Task: estimate the DFT-r2SCAN result for RbMgCl3 (Pm-3m) (+0.5% biaxial strain in the (110) plane).
Answer: cell volume per atom 25.3 Å³ per atom
As measured, unstrained RbMgCl3 (P63/mmc) has a volume of 25.54 Å³/atom (diffraction).

Task: estimate the DFT-PBEsol result for Al$_3$Ga$_2$TlAs$_6$ (P3m1, trigonal).
Answer: formation energy per atom -0.26 eV atom⁻¹

Q: What does PET-MAD-S 1.6 (machine-learned potential) give for Ag$_3$Zr$_6$Ti$_2$Hf (Cmmm, orthorhombic) (remark: doubtful: it relaxed to a cell whose proportions differ from the given one's by over 8%)?
A: The G$_{Hill}$ is 27.21 GPa, the modulus of elasticity (Hill average) is 74.42 GPa, the highest zone-center phonon frequency of the computed cell is 195.0 cm-1, the formation energy referenced to the P4/mmm phases of HfZr$_2$Ag and TiZr$_2$Ag is 9.326 meV atom⁻¹, the Poisson's ratio (Hill) is 0.367 and the speed of sound (longitudinal, polycrystalline) is 4.127 km/s.

Task: estimate the DFT-r2SCAN result for HgZn$_3$Ba$_4$As$_4$ (P1, triclinic).
Answer: effective mass of electrons 0.46 mₑ

Q: What does DFT-PBEsol give for Nb$_4$Ta$_3$Zr (P4/mmm, tetragonal)?
A: The bulk modulus B is 174 GPa.

Q: What does DFT-PBEsol give for Al$_3$In$_3$P$_5$N (P3m1, trigonal)?
A: The computed energy gap is 0.00 eV.

Q: What does DFT-HSE06 give for AuGe (P63/mmc)?
A: The computed energy gap is 0.00 eV.

Q: What does HISS give for Al$_3$Co$_2$ (P$\bar{3}$m1, trigonal)?
A: The elastic tensor component C$_{33}$ is 320.8 GPa, the elastic tensor component C$_{44}$ is 75.66 GPa, the Poisson's ratio (Hill) is 0.281, the speed of sound (longitudinal, polycrystalline) is 7.375 km/s, the aggregate shear-wave velocity V$_S$ is 4.068 km/s and the θ$_D$ from the mean sound velocity is 574.9 K.

Task: estimate the DFT-PBEsol result for InLiNa$_2$Cl$_6$ (R3, rhombohedral).
Answer: elastic tensor component C$_{44}$ 5.37 GPa, highest zone-center phonon frequency of the computed cell 283.8 cm-1, Poisson's ratio (Hill) 0.270, speed of sound (longitudinal, polycrystalline) 3.212 km/s, aggregate shear-wave velocity V$_S$ 1.803 km/s and θ$_D$ from the mean sound velocity 203.8 K

Task: estimate the DFT-PBEsol result for Y$_2$Pd$_2$PBiO$_2$ (P4mm, tetragonal).
Answer: bulk modulus B 72 GPa

Q: What does PET-MAD-S 1.6 (machine-learned potential) give for Zn$_3$PdIr$_2$ (P4/mmm, tetragonal)?
A: The cell volume per atom is 13.6 Å³ per atom.

Task: estimate the r2SCAN+rVV10 result for Co$_4$Cu$_3$Ge$_2$ (P$\bar{3}$m1, trigonal).
Answer: density of states within about 0.2 eV of the Fermi energy 0.635 states/eV per atom, spin polarization near the Fermi level -33.33 % and max. atomic spin moment m$_s$ 1.534 μB

Task: estimate the MACE-MPA-0 (machine-learned potential) result for Cu$_2$Ca$_2$AsSb (P$\bar{6}$m2, hexagonal) (+2.4% (10$\bar{1}$0) biaxial strain, out-of-plane dimension fixed) (remark: without LO-TO splitting).
Answer: highest phonon wavenumber at q = 0 (without LO–TO splitting) 201 cm-1

Task: estimate the PBEsol+SOC result for Al$_2$AgCuCo$_4$ (Cmmm, orthorhombic).
Answer: total magnetic moment per atom 0.54 μB/atom

Q: What does EAM (force field) give for CuNiMo (P$\bar{6}$m2, hexagonal)?
A: The elastic tensor component C$_{44}$ is 23.63 GPa, the Poisson's ratio (Hill) is 0.340, the speed of sound (longitudinal, polycrystalline) is 4.562 km/s, the aggregate shear-wave velocity V$_S$ is 2.244 km/s and the θ$_D$ from the mean sound velocity is 314.8 K.

Q: What does PET-OMat-S (machine-learned potential) give for Zn$_2$HgMg$_2$Se$_5$ (R3m, rhombohedral) (remark: without LO-TO splitting)?
A: The highest phonon wavenumber at q = 0 (without LO–TO splitting) is 305 cm-1.